Simulation summary

formula & space group & system & method & remark & result & experimental value \\
\hline
gas-phase reaction Cu(nacnac)(py) → Cu(nacnac) + pyridine & - & nacnac: N,N'-dimethyl-2,4-pentanediiminato, py: pyridine & CCSD(T)//PBE0-D3(BJ) & - & bond dissociation enthalpy at 298 K 91.2 kJ/mol & - \\
gaseous InHCl & - & name: chlorohydridoindium & ωB97M-V//ωB97X-D3(BJ) & - & In 5p share of the extra electron's orbital in the relaxed anion 36 %; In 5s share of the extra electron's orbital in the relaxed anion 30 %; H 1s share of the extra electron's orbital in the relaxed anion 22 %; Cl 3p share of the extra electron's orbital in the relaxed anion 8 %; root-mean-square radius of the extra electron's orbital in the relaxed anion 2.1 Å & - \\
In8La2Rh & P4/mmm, no. 123 & - & r2SCAN meta-GGA & - & lattice constant a 4.725 Å; lattice constant c 12.428 Å & a = 4.691, c = 12.3 Å (powder X-ray diffraction of In-flux-grown crystals) \\
gas-phase reaction NbBr5 + H2O → NbBr4(OH) + HBr & - & - & transition-state theory on r2SCAN-D4//PBE0-D3(BJ) & not checked against measurements; the barrier from the reactants' complex may be much higher & log10 of the rate per molecule in s⁻¹ under 100 Pa of the co-reactant (200 °C) 1.5; log10 of the rate per molecule in s⁻¹ under 100 Pa of the co-reactant (300 °C) 1.7; log10 of the rate per molecule in s⁻¹ under 100 Pa of the co-reactant (400 °C) 1.8 & - \\
interstitial H in a non-crystalline In-Ga-Zn mixed oxide (In:Ga:Zn = 2:3:1 by moles of metal) & - & realization no. 2 of the 174-atom cell & HSE06 + transition-state theory with r2SCAN prefactors & a learned potential made the glass; the activation energy is too high, to judge by measurements & log10 of the defect's diffusivity in cm²/s (charge +1, at 100 °C) -21.5; log10 of the defect's diffusivity in cm²/s (charge +1, at 200 °C) -17.3; log10 of the defect's diffusivity in cm²/s (charge +1, at 300 °C) -14.5; log10 of the defect's diffusivity in cm²/s (charge +1, at 400 °C) -12.6 & - \\
gaseous VO(OMe)3⁻ & - & doublet, anion of: trimethoxooxovanadium & ωB97X-D3(BJ) & - & shortest V-O distance (center to ligand) 1.605 Å; longest V-O distance (center to ligand) 1.880 Å; smallest O-V-O angle 98 degrees; largest O-V-O angle 118 degrees & - \\
β-Si3N4(0001) functionalized with NH2 at 6.0/nm² and NH at 6.0/nm² & - & band of the Si-N stretch of NH2 bonded to Si (mixed with the motion of the slab's own bonds; 3 modes per cell) at the reacting site before the step N-H* + MoCl5 → N-MoCl4* + HCl, 1.5 nm² per periodic cell & r2SCAN+rVV10 & such values missed their lab check in r2SCAN+rVV10 & harmonic wavenumber of the band's lowest mode 825 cm-1; harmonic wavenumber of the band's highest mode 846 cm-1; harmonic wavenumber (as seen by a field normal to the surface) 845 cm-1; harmonic wavenumber (as seen by a field parallel to the surface) 830 cm-1 & - \\
amorphous In-Zn-O with In:Zn = 5:1 & - & O atom (bonded to 3 In at 2.06 to 2.15 Å), quenched structure 1, no defects & HSE06 on r2SCAN geometries & such values missed their lab check; a learned potential made the glass & quadrupole coupling C_Q of ¹⁷O 3.87 MHz & - \\
zinc blende Al0.83Sc0.17N doped with 8.33% La on the cation sites & - & 0 GPa, Al36Sc8La4N48 quasirandom supercell, single configuration & r2SCAN+rVV10 & - & effective coordination number of N 3.6; mean bond length of N 1.937 Å & - \\
(100) facet of HfF4 & - & reaction Hf(CO)* + 4 F* → Hf vacancy + HfF4(CO)(g) at a top Hf atom (originally bonded to 6 F), 1.52 nm² slab cell & ωB97M-V//r2SCAN+rVV10 & not checked against measurements & desorption energy of the etch product 3.86 eV & - \\
Rh (fcc) sigma-7 (321)[-111] symmetric tilt grain boundary with O solute & - & area per solute atom of 0.81 nm² & RPBE & only its sign in r2SCAN was checked against measurements & Rice-Wang change in the work of separation per solute atom (negative if embrittling) (solute at its most stable site on either fracture surface) -2.41 eV & - \\
amorphous indium gallium zinc oxide with an atomic ratio of In:Ga:Zn = 2:2:1 & - & In atom (bonded to 5 O at 2.00 to 2.29 Å), quenched structure 7, no defects & HSE06 on r2SCAN geometries & such values missed their lab check, which had only other elements; a learned potential made the glass & quadrupole coupling C_Q of ¹¹⁵In -427 MHz & - \\
fluorinated (-111) facet of m-ZrO2 carrying 18.0 F per square nanometre & - & ligand transfer F* + GeCl4 → Cl* + GeFCl3, which hands Cl to a top Zr atom (originally bonded to 5 F and 3 O), 1.33 nm² slab cell & rev-vdW-DF2//r2SCAN+rVV10 & r2SCAN+rVV10 missed its lab check on barriers; a higher saddle may lie on the way; the starting site has a lower form; the surface is metastable, as it has a lower form & activation barrier (from the adsorbed state) 1.01 eV; transition-state energy (relative to the separated reactants) 0.64 eV; reverse barrier (from the adsorbed products) 0.08 eV; overall barrier (largest rise from any state to a later one, desorption included) 1.01 eV & - \\
BBr3 + AlCl3 → BBr2Cl + AlBrCl2 (gas-phase ligand exchange) & - & - & ωB97M-V//ωB97X-D3(BJ) & not checked against measurements & transition-state enthalpy at 298 K (relative to the separated reactants, singlet path, step 2 of 2) -30.8 kJ/mol & - \\
O3W & P21/c, no. 14 & point defect As_i & r2SCAN with HSE06 band edges & a lower state may be missing; a further charge may be stable & highest stable charge 3 e; lowest stable charge 0.00 e & - \\
hexagonal La2O3 & - & N_O–N_O complex, minimum-energy configuration at every charge state & DD-r2SCAN & not checked against measurements & relaxation volume (charge +3, Fermi level at the valence band top) 14.6 Å³; relaxation volume (charge +3, Fermi level at the conduction band bottom) 16.1 Å³ & - \\